DFT results

formula	space group	case	functional	average volume per atom [Å^3/atom]	experiment
AlGa2N3	Imm2, #44	+2% uniaxial strain along [010]	GGA-PBEsol	11.2	-
O6Si2Zr	C222, #21	at 2 GPa	GGA-PBEsol	16.8	-
Ag2TaNbO6	R3	-	GGA-PBE	12.5	-
spinel magnesium indium oxide	Fd-3m, #227	-	PET-MAD-S 1.6 (machine-learned potential)	12.7	-
CsCl-type ruthenium aluminide	-	-1.2% biaxial strain in the (001) plane	r²SCAN	13.1	unstrained RuAl (Pm-3m): volume 13.39 Å³/atom (diffraction)
Al3Ga2P5	R3m, #160	-	BLYP	22.1	-
AlGaN3P3Sb4	P3m1, #156	-	DFT-LDA	20.7	-
Ga4InP5	R3m, #160	-	GFN1-xTB (tight binding)	23.0	-
Ta3Ge	Pm-3m	-	GGA-PBEsol	16.8	-
InN3Sc2	I4/mmm, #139	-	DFT-LDA	11.3	-
Ag2AlBO6Zr	R3m, #160	-	SCAN	12.8	-
BrSbZn2	P3m1, #156	-	PBE+D3(BJ)	28.8	-
Ge2SbScTe5	P3m1, #156	-	rVV10	30.5	-
C4GeSi5	R3m, #160	-	DFT-LDA	12.0	-
corundum-type In2O3	R-3c	+1.5% biaxial strain in the (0001) plane	GGA-PBEsol	13.0	unstrained In2O3 (R-3c): volume 12.61 Å³/atom (diffraction)
HfO4V	I-4m2, #119	-3% biaxial strain in the (001) plane	GGA-PBE	12.4	-